Calculated properties

Within HSE06, zircon-type lutetium orthovanadate (under biaxial strain of +3% in the (001) plane) is found to have a strain normal to the (001) plane of -1.478 %.
Cs2KInF4 in Cm, No. 8 was studied in r²SCAN, where its bulk modulus equals 20 GPa.
Experiment gives AlCuS2 (I-42d) an electron mass of 0.12 m_e (single crystal, exciton reflectivity analysis). AlCuS2 in R-3m was studied in r²SCAN, where its electron effective mass equals 0.39 electron masses.
ZnHfO3 in R-3 was studied in r²SCAN, where its electron effective mass equals 0.42 electron masses.
C6N6O3 in P21, No. 4 was studied in rVV10, where its volume equals 13 Å³ per atom.
Li5RuO4 in C2/m, No. 12 was studied in GGA-PBEsol, where its volume equals 10 Å³ per atom.
In experiments on unstrained LaCoGe3 (I4mm), the volume is 18.67 Å³/atom (diffraction). Within PET-OMat-S (machine-learned potential), LaCoGe3 in I4mm, No. 107 (under biaxial strain of +2% in the (001) plane) is found to have a volume of 19 Å³ per atom.
Ag8Co in I4/mmm, No. 139 was studied in r²SCAN (remark: not the ground state; without LO-TO splitting), where its highest zone-center phonon equals 160 cm⁻¹.
Within MACE-MPA-0 (machine-learned potential), Ir8Ga in I4/mmm, No. 139 is found to have a lowest optical phonon at the zone centre (negative if imaginary) of 90.40 cm⁻¹.
Within TASK, C7H5As in Pc, No. 7 is found to have a calculated smallest direct gap of 3.432 eV.
Ru2BiO6 in P-31m, No. 162 (under biaxial strain of +2% in the (0001) plane) was studied in r²SCAN, where its reflectance at 589 nm equals 17.76 %, its refractive index at 589 nm equals 2.235, its extinction coefficient at 589 nm equals 0.636, its refractive index at 193 nm equals 1.978 and its extinction coefficient at 193 nm equals 1.752.
Ca2Ni4AgAs3 in P-4m2 was studied in r2SCAN+rVV10, where its formation energy equals -0.6 eV per atom.
GdScSi in I4/mmm, No. 139 (under biaxial strain of +1.5% in the (001) plane) was studied in GGA-PBEsol, where its magnetic moment equals 2.6 μB per atom.
MgV2O2F8 in C2/m was studied in DD-RSH-CAM, where its calculated smallest direct gap equals 9.428 eV.
Within r2SCAN+rVV10, C12H4Br4Se2S4 in P-1 is found to have a volume of 16 Å³ per atom.
Within GGA-PBEsol, TiNb11 in Cmmm, No. 65 is found to have a density of states within about 0.4 eV of the Fermi level of 1.440 states/eV per atom.
Mg3Y2Co2 in C2/m, No. 12 (under biaxial strain of +4.5% in the (010) plane) was studied in r²SCAN, where its lattice constant a equals 10.54 Å, its lattice constant b equals 3.953 Å, its lattice constant c equals 7.232 Å, its density equals 4.117 g/cm³, its mean distance to the nearest neighbour equals 2.622 Å and its shortest distance from Y to its first shell of neighbours equals 2.837 Å.
In the lab, ZnMoO4 (wolframite, P2/c) shows a band gap of 3.22 eV. Within HSE06, zinc molybdate in Cmcm, No. 63 is found to have a calculated smallest direct gap of 5.186 eV.
Within optB88-vdW, Hg2Mg2STe3 in Pmmm (remark: doubtful: it includes the strain energy of another functional's geometry) is found to have a formation energy of -0.5 eV per atom.
Mg4SSe2Te in Fmm2 was studied in mBJ, where its median energy of the optical transitions equals 6.955 eV.
Within r²SCAN, V3In in Cmcm is found to have an elastic Debye temperature of 403.4 K.
Experimentally, C10HgMn2O10 (P-1) has a = 6.325 Å (single crystal, single-crystal X-ray diffraction, on the paper's own axes). C10HgMn2O10 in P-1, No. 2 was studied in r2SCAN+rVV10, where its lattice constant a equals 6.093 Å, its lattice constant b equals 6.116 Å, its lattice constant c equals 9.247 Å, its density equals 2.893 g/cm³ and its mean distance to the nearest neighbour equals 1.267 Å.
YFeC2 in P4/nmm, No. 129 was studied in r²SCAN, where its density of states within about 0.2 eV of the Fermi level equals 0.463 states/eV per atom, its spin polarisation near the Fermi level equals -27.35 % and its largest spin moment on one atom equals 2.389 μB.
Within HSE06, Sr2Zn3Al5 in P-4m2, No. 115 (under biaxial strain of -1.5% in the (110) plane) is found to have a calculated band gap of 0.0 eV.
Bi3Se4 in R-3m (+2% uniaxial strain along [0001]) was studied in LDA, where its density of states within about 0.2 eV of the Fermi level equals 0.380 states/eV per atom.
Within BEEF-vdW, CuCo2IO6 in R3, No. 146 is found to have a magnetic moment of 0.4 μB per atom.
NiPdAu7 in P-31m, No. 162 was studied in PET-OMat-S (machine-learned potential), where its bulk modulus equals 143 GPa.
Within SevenNet-0 (machine-learned potential), Pb3SnSeSTe2 in Pm, No. 6 (Pm configuration, 40% heteroatomic pairs) is found to have a formation energy of -0.5 eV per atom.
Within GGA-PBEsol, SrH2F4 in Fddd, No. 70 is found to have a transverse speed of sound in a polycrystal of 2.234 km/s and an elastic Debye temperature of 324.1 K.
Measurements on unstrained ScN (Fm-3m) find a volume of 11.39 Å³/atom (diffraction). rocksalt scandium nitride in Fm-3m, No. 225 (under biaxial strain of +0.75% in the (110) plane) was studied in GGA-PBEsol, where its volume equals 11 Å³ per atom.
La5V2O12 in C2/m (spins ferromagnetic) was studied in r²SCAN, where its lattice constant a equals 12.76 Å, its lattice constant b equals 5.948 Å, its lattice constant c equals 7.786 Å, its density equals 5.824 g/cm³, its mean distance to the nearest neighbour equals 2.139 Å and its β of the conventional cell equals 107.5 °.
In3S4 in Fd-3m, No. 227 (under biaxial strain of -2% in the (001) plane) was studied in r²SCAN, where its density of states within about 0.4 eV of the Fermi level equals 0.326 states/eV per atom and its mean in-plane stress, positive in tension equals -1.064 GPa.